Simulation summary

crystal & space group & theory & volume [Å³ per atom] & expt. \\
\hline
KCl & Pm-3m & LDA & 23.8 & KCl (Fm-3m): volume 30.94 Å³/atom (diffraction) \\